DFT results

B₇O₂N₅F₂ in P2₁/m, No. 11
functional: DFT-HSE06
theoretical minimum direct band gap: 5.87 eV

(100) Rh₂Ir₂Si₃As surface in P2₁/c, No. 14
functional: DFT-r2SCAN
surface energy γ: 0.69 J/m²

CuAl in Pm3̄m, No. 221
functional: DFT-r2SCAN
mean atomic volume: 12.9 Å³ per atom
measured: CuAl (C2/m): volume = 14.03 Å³/atom (diffraction)

ThSi in Cmcm
functional: r2SCAN+rVV10
enthalpy of formation: -0.71 eV/atom
measured: ThSi (Pnma): formation enthalpy = -126 kJ/mol (298 K)

MgVSiO₄ in P4₁22, No. 91
functional: r2SCAN+U
largest atomic magnetic moment: 2.15 Bohr magnetons
volume magnetization μ0M: 0.00 T
FM stabilisation energy against the most favourable competing order: -221 meV per magnetic atom

(0001) SrNi₇Al₈ surface in P6₃/mmc, No. 194, no spin
functional: DFT-r2SCAN
surface energy γ: 0.98 J/m²

ordered Mg₀.₂Hg₀.₈S in I4̄m2, No. 119
functional: r2SCAN+rVV10
hydrogenic donor binding energy: 3.3 meV
effective Bohr radius of a hydrogenic donor: 129.5 angstrom
effective static dielectric constant seen by a point charge: 17.0

Sc4Nb4F27 in P-1, (001) surface
functional: DFT-r2SCAN
surface energy γ: 0.51 J/m²

Ba₃In₆Al₆Si₆O₃₂F₂ in P1̄, No. 2
functional: DFT-r2SCAN
enthalpy of formation: -2.89 eV/atom

Cu₃PSe₂S₂ in Pmn2₁, No. 31
functional: DFT-HSE06
mean atomic volume: 19.1 Å³ per atom

NaCo3O6 in C2/m
functional: DFT-PBEsol
enthalpy of formation: -1.24 eV/atom

MgSi₂B₁₂ in C2/m, No. 12
functional: the study of doping limits (r2SCAN, against HSE06's band edges)
n-type doping limit (E_CBM − EF): 0.55 eV
p-type doping limit above the VBM: 0.13 eV
doping limit (lesser of n-type and p-type): 0.13 eV

Sr₅Co₁₆Si₈ in Cmmm, No. 65
functional: DFT-r2SCAN
mean atomic volume: 18.9 Å³ per atom

Ba₂₄Ir(BO₃)₈P₇ in P3̄m1, No. 164
functional: DFT-r2SCAN
r2SCAN high-frequency relative permittivity: 5.01

Hf₂VCrC₃ in Cm, No. 8
functional: DFT-r2SCAN
volumetric mass density: 9.80 g/cm3
energy above the convex hull of competing phases: 93 meV atom⁻¹
E_coh: 6.95 eV/atom
N(EF): 0.28 per eV per atom

Co₂O₃ in R3̄c, No. 167
functional: DFT-HSE06
theoretical minimum direct band gap: 3.74 eV